DFT results

Q: What does PET-OMat-S (machine-learned potential) give for ordered Hf₀.₅Zr₀.₅VO₄ (C222)?
A: The V/N is 13 Å3/atom.

Q: What does PBE+D3(BJ) give for TiPtS₂Se₂ (P2/m) (remark: without LO-TO splitting)?
A: The ω_max(Γ) is 319 cm-1.

Q: What does GGA-PBEsol give for Co3Ni (P63/mmc)?
A: The V/N is 10 Å3/atom.

Task: estimate the HSE06 result for CrN (I4/mmm).
Answer: magnetic moment per atom 0.0 Bohr magnetons per atom

Q: What does GGA-PBEsol give for CaPbTi₂O₆ (P4mm) (+2.4% uniaxial strain along [110], other dimensions held)?
A: The hole effective mass (harmonic mean over directions) is 0.882 mₑ, the strain energy is 5.633 meV atom⁻¹ and the stress along the uniaxial loading direction (positive for tension) is 6.555 GPa.

Task: estimate the GGA-PBEsol result for TaVN₂ (P-6m2).
Answer: density of states within about 0.2 eV of the Fermi energy 0.094 states/eV per atom

Task: estimate the PBE+D3(BJ) result for CdI2-type IrTe₂.
Answer: unit-cell edge length a 3.939 angstrom, c-axis length 5.290 angstrom, mass density 10.46 g/cc, average nearest-neighbour interatomic distance 2.657 angstrom, minimum first-shell coordination distance d_min of Te 2.657 angstrom and maximum first-shell Te–neighbour separation r_max 2.657 angstrom
Experiment gives it a = 3.933, c = 5.39 Å (shuangfengite) and a density of 10.3 g/cm³ (X-ray density).

Q: What does GGA-PBEsol give for KO3Br (R3m)?
A: The V/N is 17 Å3/atom.
As measured, it has a volume of 16.95 Å³/atom (diffraction).

Task: estimate the rev-vdW-DF2 result for MoSeTe (P3m1) (P3m1 order with 14% unlike pairs).
Answer: relative energy E_rel (reference: P-6m2 ordering) -3.272 meV atom⁻¹

Task: estimate the GGA-PBE result for Co2ZrWO8 (Amm2) (remark: not the ground state; doubtful: the gap is so narrow that the bands may be inverted).
Answer: average electron effective mass 1.65 mₑ

Task: estimate the LDA result for Zr2CrSi6 (C222) (on the lattice of Ti2CrSi6) (remark: doubtful: the average over energy may be far from the value at the Fermi level itself, and can even change the other way).
Answer: density of states within about 0.2 eV of the Fermi energy 0.327 states/eV per atom

Task: estimate the GGA-PBE result for LiRhGa₂ (Fm-3m).
Answer: density of states within about 0.2 eV of the Fermi energy 0.375 states/eV per atom and Fermi-surface average of vF 8.431 10⁵ m/s

Q: What does rev-vdW-DF2 give for MnPS₃ (C2/m) (+0.5% biaxial strain in the (001) plane)?
A: The unit-cell edge length a is 6.023 angstrom, the b-axis length is 10.45 angstrom, the c-axis length is 6.685 angstrom, the mass density is 3.011 g/cc, the average nearest-neighbour interatomic distance is 2.152 angstrom and the minimum first-shell coordination distance d_min of S is 2.046 angstrom.
In experiments on MnPS3 (C2/m), a = 6.077, b = 10.524, c = 6.796 Å (on the paper's own axes).

Task: estimate the GGA-PBEsol result for YScAlN₃ (Imm2) (+2.4% uniaxial strain along [001]).
Answer: V/N 12 Å3/atom

Task: estimate the PBEsol+SOC result for La2Ni2I (P-6m2) (-1.5% biaxial strain in the (11-20) plane).
Answer: density of states within about 0.2 eV of the Fermi energy 0.926 states/eV per atom

Task: estimate the MS2 result for GeBi₂Sb₂Te₇ (P-3m1) (remark: doubtful: it includes the strain energy of another functional's geometry).
Answer: formation energy -0.1 eV per atom

Q: What does GGA-PBEsol give for PbGe5 (C2/m) (-1.5% uniaxial strain along [100])?
A: The theoretical electronic band gap is 0.0 eV.

Task: estimate the HSE06 result for SiPCl (Ima2).
Answer: theoretical Eg (direct) 2.324 eV

Q: What does GGA-PBE give for ordered Ge₀.₇₅Si₀.₂₅ (P3m1) (-4.5% biaxial strain in the (0001) plane)?
A: The lattice strain Δd/d0 of the (0001) planes is 1.524 %.

Q: What does GGA-PBEsol give for MnCoF₂Cl₂ (Cmmm)?
A: The V/N is 15 Å3/atom.

Q: What does GGA-PBEsol give for MnCoPtNi (Pmmm) (-0.75% biaxial strain in the (100) plane)?
A: The maximum first-shell Pt–neighbour separation r_max is 2.568 angstrom and the lattice strain Δd/d0 of the (100) planes is 0.744 %.

Task: estimate the GW (G0W0 from PBE) result for ScInAl₂O₆ (P-3m1) (at 3 GPa).
Answer: theoretical electronic band gap 4.9 eV

Task: estimate the SevenNet-l3i5 (machine-learned potential) result for In2PSb (P3m1).
Answer: G_VRH 18.55 GPa, aggregate Young's modulus Y (VRH) 48.65 GPa, elastic stiffness coefficient c11 67.16 GPa, elastic stiffness coefficient c12 30.92 GPa, elastic stiffness coefficient c13 27.59 GPa and elastic stiffness coefficient c33 80.72 GPa

Task: estimate the rev-vdW-DF2 result for ordered W₀.₂₅Mo₀.₇₅S₂ (Pm).
Answer: formation energy -0.9 eV per atom

Q: What does GGA-PBEsol give for Zr₂TiPdSi₄ (Pm) (-3.6% biaxial strain in the (001) plane)?
A: The density of states within about 0.2 eV of the Fermi energy is 0.523 states/eV per atom.

Task: estimate the MACE-MPA-0 (machine-learned potential) result for PbLa₂TiO₆ (R-3).
Answer: bulk modulus B 97 GPa

Task: estimate the GGA-PBEsol result for perovskite TlMnF₃ (on the lattice of KMnF3).
Answer: magnetic moment per atom 1.0 Bohr magnetons per atom

Q: What does r²SCAN give for BaCaHf2O6 (P4/mmm) (remark: doubtful)?
A: The hole effective mass (harmonic mean over directions) is 1.239 mₑ.

Q: What does GLLB-SC give for ZrTiO4 (I-4m2)?
A: The theoretical electronic band gap is 4.4 eV.
As measured, ZrTiO4 (alloy, Pbcn) has a band gap of 3.65 eV (diffuse reflectance at room temperature).

Task: estimate the GGA-PBEsol result for an ultrathin sheet of TiSnS₂Se₂.
Answer: total DOS at the Fermi energy 0.189 states/eV per atom

Q: What does GGA-PBEsol give for L21 Ni₂MnGa?
A: The bulk modulus B is 183 GPa.
In the lab, it shows a bulk modulus of 146 GPa (L2_1).

Task: estimate the GGA-PBEsol result for NaLaFeTaO6 (F-43m) (remark: doubtful).
Answer: magnetic moment per atom 0.5 Bohr magnetons per atom